formula; space group; system; functional; remark; result; observed
(11-20) trigonal GeSi2C2Sn surface; P3m1; film 5.3 angstroms in thickness; PBE; -; "average distance from each atom to its closest neighbor 1.984 Å; slab thickness d between the centres of the outermost atoms 4.901 Å; minimum distance between any two atoms 1.665 Å"; -
(110) cubic double perovskite Ba2YNbO6 surface; -; film 8.9 angstroms in thickness; r2SCAN; -; valence band maximum below the vacuum level 5.50 eV; -
hcp Li; -; -; r2SCAN; -; DOS within ~0.4 eV of E_F 0.429 states/eV per atom; -
(010) monoclinic ordered TiSi0.5Ge0.5 surface; C2/m; film 7.3 angstroms in thickness; revPBE; -; calculated VBM–CBM gap 0.00 eV; -
rock-salt RbBr; Fm-3m; S substituting for Br, 12.5% S; r2SCAN; -; "total magnetic moment per cell 1 μ_B; largest on-site spin moment 0.524 μ_B"; -
(10-10) hexagonal FeSb surface; P63/mmc; film 3.4 angstroms in thickness; PBE; -; vacuum work function 4.37 eV; -
tetragonal Cs2CdCl2F2; I4/mmm; -; PBE0@PBE; -; calculated VBM–CBM gap 5.49 eV; -
Cu6SbAsSe8; Amm2; -; MACE-MPA-0 (machine-learned potential); -; K_0 54 GPa; -
(100) orthorhombic InAl2PAs2 surface; Imm2; film 8.2 angstroms in thickness; PBE+D3; -; electron affinity (EA) 4.06 eV; -
triclinic GeC3Si16; P1; -; SevenNet-l3i5 (machine-learned potential); -; enthalpy of formation 0.14 eV/atom; -
monoclinic TaW2ZrSeS7; Pm; -; PBE+D3(BJ); -; average volume per atom 19.0 Å3/atom; -
(0001) C40 TaSi2 surface; P6422; film 4.4 angstroms in thickness; PBEsol; -; "average distance from each atom to its closest neighbor 2.558 Å; slab thickness d between the centres of the outermost atoms 2.399 Å; minimum distance between any two atoms 2.558 Å"; -
face-centered cubic Au; -; -; r2SCAN; -; DOS within ~0.4 eV of E_F 0.306 states/eV per atom; -
cubic CsKBi2O6; Fm-3m; -; MACE-MPA-0 (machine-learned potential); -; average volume per atom 16.8 Å3/atom; -
In2SbBi; P4mm; -; r2SCAN+rVV10; -; DOS within ~0.4 eV of E_F 0.302 states/eV per atom; -
hexagonal MoN; P63/mmc; sulfur substituting for nitrogen, on 1 of 16 sublattice sites; PW91; -; DOS within ~0.4 eV of E_F 0.450 states/eV per atom; -
tetragonal LiInO2; P4/nmm; manganese substituting for lithium, doped with 25% manganese, biaxially strained by +1.5% in the ordered crystal's own (001) plane; PBE+D3(BJ); doubtful: the moment doesn't fit the electron count, so bands are partly filled on this k-mesh; "calculated largest gap near E_F 0.797 eV; calculated energy separation between the highest filled and lowest empty states 0.000 eV"; LiInO2 (I41/amd): optical gap 4.0 eV (from a Tauc plot, at an unstated temperature, by diffuse reflectance, on a powder)
θ-Al2O3; C2/m; neutral O vacancy (site 2 of 3), 30-atom cell; PBE0; -; "calculated largest gap near E_F 5.409 eV; calculated energy separation between the highest filled and lowest empty states 5.409 eV"; undoped Al2O3 (θ, C2/m): band gap 7.4 eV
tetragonal Pb4SnSe5; I4/mmm; -; PBEsol; -; average volume per atom 28.0 Å3/atom; -
Rh2As; Fm-3m; Sn substituting for As, 1 in 8; PBEsol; -; DOS within ~0.4 eV of E_F 0.449 states/eV per atom; -
orthorhombic Al7GaP4As4; Pmm2; neutral phosphorus vacancy (next to 3 Al and 1 Ga), 32-atom simulation cell; PBE; doubtful: the moment doesn't fit the electron count, so bands are partly filled on this k-mesh; "total magnetic moment per cell 0.770 μ_B; largest on-site spin moment 0.126 μ_B"; -
(010) orthorhombic ordered Ge0.5Si0.5O2 surface; Cmmm; film 9.2 angstroms in thickness; PBE0@PBE; -; calculated lowest direct bandgap 4.704 eV; -
rhombohedral NbW4; R-3m; -; PBE; -; enthalpy of formation -0.06 eV/atom; -
fcc Ag; -; substitutional gold, on 1 of 27 sublattice sites; PBE; -; "unit-cell edge length a 4.145 Å; mean dopant-site bond length (CN = 12) 2.933 Å; relative change in mean atomic volume -0.034 %"; -
(10-10) trigonal Cd3Zn3TeS2Se3 surface; P31m; film 18.9 angstroms in thickness; LDA; doubtful: it includes the strain energy of another functional's geometry; E_surf 0.47 J m⁻²; -
(11-20) rhombohedral Zn2AsBr surface; R3m; film 6.1 angstroms in thickness; HSE06; -; calculated VBM–CBM gap 2.32 eV; -
hexagonal LaRu3B2; P6/mmm; carbon substituting for boron, on 1 of 12 sublattice sites; PBE; -; "unit-cell edge length a 5.606 Å; unit-cell parameter c 3.013 Å; mean dopant-site bond length (CN = 6) 2.155 Å; relative change in mean atomic volume -0.354 %"; -
tetragonal ordered Hf0.75Ti0.25O2; I-42m; neutral titanium-on-hafnium antisite defect (8-fold site), 24-atom simulation cell; HSE03; -; "calculated largest gap near E_F 3.707 eV; calculated energy separation between the highest filled and lowest empty states 3.707 eV"; -
monoclinic ordered Ta0.5Nb0.5P; Cm; zirconium substituting for niobium (site 1 of 3), on 1 of 9 sublattice sites; revPBE; -; DOS within ~0.4 eV of E_F 0.258 states/eV per atom; -
orthorhombic HfTi3CN; Amm2; tungsten substituting for hafnium, on 1 of 4 sublattice sites; PBEsol; -; DOS within ~0.4 eV of E_F 0.527 states/eV per atom; -
6H-SiC; P63mc; -; PBE0; -; "calculated largest gap near E_F 3.700 eV; calculated energy separation between the highest filled and lowest empty states 3.700 eV"; band gap 3.02 eV (6H, indirect)
(110) zinc-blende GaSb surface; -; film 8.8 angstroms in thickness; r2SCAN+D3(BJ); -; electron affinity (EA) 4.04 eV; electron affinity 4.06 eV (single crystal, (110) face, photoelectric threshold minus gap)